{"formula": "tetragonal Hf2Pd2AlBi", "sg": "#122", "xc": "DFT (r2SCAN)", "calculated direct band gap [eV]": 0.47}
{"formula": "monoclinic Rb3CuAu2Bi2", "sg": "#12", "xc": "r2SCAN+rVV10", "calculated direct band gap [eV]": 1.25}
{"formula": "tetragonal Ba2CaWO6", "sg": "#87", "xc": "r2SCANh", "calculated direct band gap [eV]": 4.20, "calculated band gap with SOC [eV]": 4.16, "ρ [g cm⁻³]": 6.70, "energy relative to competing phases [meV per atom]": -70, "measured": "band gap = 3.6 eV (powder, diffuse reflectance), optical gap = 3.6 eV (at room temperature, from the onset of optical absorption)"}
{"formula": "monoclinic CsNaCdO2", "sg": "#12", "xc": "DFT (r2SCAN)", "calculated direct band gap [eV]": 1.74}
{"formula": "tetragonal NaBiTi2O6", "sg": "#99", "xc": "hybrid DFT (HSE06)", "calculated direct band gap [eV]": 4.21, "measured": "Na0.5Bi0.5TiO3 (alloy, R3c): optical gap = 3.03 eV (ceramic, direct-gap Tauc extrapolation, UV-visible Tauc plot)"}
{"formula": "orthorhombic TiNBr", "sg": "#29", "xc": "HSE06+D3", "calculated direct band gap [eV]": 2.82, "ρ [g cm⁻³]": 3.56}
{"formula": "elpasolite K2LiAlF6", "xc": "PBE0", "calculated direct band gap [eV]": 10.79, "ρ [g cm⁻³]": 3.07, "energy relative to competing phases [meV per atom]": -22, "measured": "K2LiAlF6 (high-temperature form, P3m1): density = 2.996 g/cm³ (single crystal, directly measured density)"}
{"formula": "orthorhombic Ba3GeTeS4", "sg": "#62", "xc": "HSEsol", "calculated direct band gap [eV]": 2.93, "ρ [g cm⁻³]": 4.71, "measured": "band gap = 2.5 eV (orthorhombic)"}